Nb2Cu [P21/m] was studied in DFT-r2SCAN (remark: without LO-TO splitting), where its highest zone-center phonon frequency equals 231 cm⁻¹.

Within DFT (LDA), InSe [#58] (remark: doubtful: it relaxed to a cell whose proportions differ from the given one's by over 8%) is found to have a volume of 24.6 Å³ per atom.

Within DFT-PBEsol, ordered Ge2.5Si1.5C [#160] (remark: without LO-TO splitting) is found to have a highest zone-center phonon frequency of 630 cm⁻¹.

ordered CsNa0.5Li0.5S [#115] was studied in DFT-PBEsol, where its formation energy equals -1.15 eV per atom.

Within rev-vdW-DF2, In5N2PAs2 [#160] is found to have a density of states within about 0.2 eV of the Fermi level of 0.119 states/eV per atom.

Within optB86b-vdW, ZrSe3 [#11] (-2% strain applied along the [010] axis) is found to have a theoretical band gap of 0.19 eV. Experiment gives unstrained ZrSe3 (ZrSe3 type, P21/m) an optical gap of 1.2 eV (optical absorption).

LaCu4Pd [#216] was studied in DFT-PBEsol, where its volume equals 15.0 Å³ per atom.

Within MACE-MPA-0 (machine-learned potential), LaCo2B2 [#139] ((001) plane strained biaxially by -1%) is found to have a lowest optical phonon at the zone centre (negative if imaginary) of 122.3 cm⁻¹.

TaVCu6Zn4 [#139] was studied in MACE-MPA-0 (machine-learned potential), where its lowest optical phonon at the zone centre (negative if imaginary) equals 77.75 cm⁻¹.

Within DFT-HSE06, Ca4GeAs [P4/mmm] (remark: doubtful: it includes the strain energy of another functional's geometry) is found to have a formation energy of -0.83 eV per atom.

Within r²SCAN+D3(BJ), ordered AuGaSe1.5S0.5 [#8] is found to have a formation energy of -0.41 eV per atom.

Within DFT-r2SCAN, Zn6S3TeSe2 [C2] is found to have a hole mass (harmonic mean over directions) of 0.334 m_e, a highest zone-centre vibration of the computed cell of 299.4 cm⁻¹ and an energy of mixing from Zn2STe and Zn2SSe in the P-4m2 structure of 4.007 meV/atom.

B1 VC was studied in TASK, where its theoretical band gap equals 0.00 eV. Experiment gives VC (Fm-3m) a band gap of 0 eV (NaCl type, a metal, no gap).

Within DFT-HSE06, LiYAuGa [#216] is found to have a bulk modulus of 65 GPa.

Ca2PbTe3 [#71] was studied in DD-RSH-CAM, where its theoretical band gap equals 2.27 eV.

Within DFT-HSE06, BaCu2Se2 [#164] (in the unit cell of SrCu2Se2) is found to have a theoretical band gap of 1.92 eV. When unstrained BaCu2Se2 (Pnma) is measured, the band gap is 1.63 eV (diffuse reflectance).

TiMo [#227] was studied in PBEsol+SOC, where its theoretical band gap equals 0.00 eV.

LuAlSi2O7 [#5] was studied in r²SCAN+D3(BJ)-ATM, where its formation energy equals -3.32 eV per atom.

Within DFT-r2SCAN, KLi2F3 [#71] (biaxially strained by +1.6% in the (010) plane, cell otherwise fixed) is found to have a theoretical smallest direct gap of 8.003 eV.

Within DFT-PBEsol, KLiMgTe2 [#119] is found to have a mean electron effective mass of 0.21 electron masses.

Ba2AsI [#166] was studied in DFT-r2SCAN, where its volume equals 42.3 Å³ per atom.

BaSrLaRuO6 [#146] (+3% strain applied along the [11-20] axis) was studied in PBEsol+SOC (remark: not the ground state), where its net magnetic moment equals 0.30 μB per atom.

Within N12, zinc-blende GaSb [F-43m] is found to have a volume of 28.6 Å³ per atom.

Sn4HgPbS2Te4 [Cm] was studied in PET-OMat-S (machine-learned potential) (remark: without LO-TO splitting), where its highest zone-center phonon frequency equals 229 cm⁻¹.